Calculated properties

BLYP run on GeO, two-dimensional structure finished: E_vac − E_CBM = 2.60 eV
GGA-PBEsol run on L12 AuAg3 (space group Pm-3m), (111) surface, 4.7 Å film finished: average nearest-neighbor distance = 2.865 Å, z_max − z_min of the slab's atomic positions = 2.398 Å, shortest nearest-neighbor distance = 2.864 Å
GGA-PBEsol run on VNb₂TaO₈ (space group #35), neutral missing oxygen atom (Va_O) (site 2 of 4), pure-element reservoirs, 24-atom supercell finished: defect formation energy = 5.95 eV
r²SCAN run on MoV₃O₈ (space group #8) finished: near-Fermi-level density of states (DOS, window half-width ≈ 0.4 eV) = 0.264 states/eV per atom, DOS spin polarization near EF = 95.30 %, maximum spin magnetic moment on a single atom = 1.237 Bohr magnetons
optB88-vdW run on In₃GaN₄ (space group #8), (010) face, 3.4 Å thick layer finished: calculated lowest direct band-gap energy E_dir = 1.575 eV
GGA-PBE run on periclase (MgO) finished: polycrystalline longitudinal sound velocity = 9.456 km/s, shear sound speed (polycrystalline) = 5.860 km/s, elastic Debye temperature θD = 905.9 K [observed: longitudinal speed of sound 9.692 km/s (periclase, 298 K, isotropic average from single crystal, ultrasonic interferometry), transverse speed of sound 6.05 km/s (Voigt-Reuss-Hill average of measured elastic constants), Debye temperature 942 K (periclase)]
Stillinger-Weber (force field) run on ZnCd₃TeSe₂S (space group #8) finished: V/N = 27.1 A^3/atom
GGA-PBEsol run on LaAgOS (space group #129), (100) face, 8.2 Å thick layer finished: calculated lowest direct band-gap energy E_dir = 1.504 eV
PBE+D3(BJ) run on In₃AlGa₂S₃Se₃ (space group #8) finished: V/N = 25.2 A^3/atom
GGA-PBE run on Li₂TaNbO₆ (space group #146), neutral missing tantalum atom (VTa), 40-atom simulation cell finished: total spin moment per cell = 4.999 Bohr magnetons, maximum spin magnetic moment on a single atom = 0.821 Bohr magnetons
LDA run on GeSiO₄ (space group #31) finished: ΔEf = -2.57 eV atom⁻¹
GGA-PBEsol run on PbSi₂N₄ (space group #122) finished: calculated occupied-unoccupied gap = 0.819 eV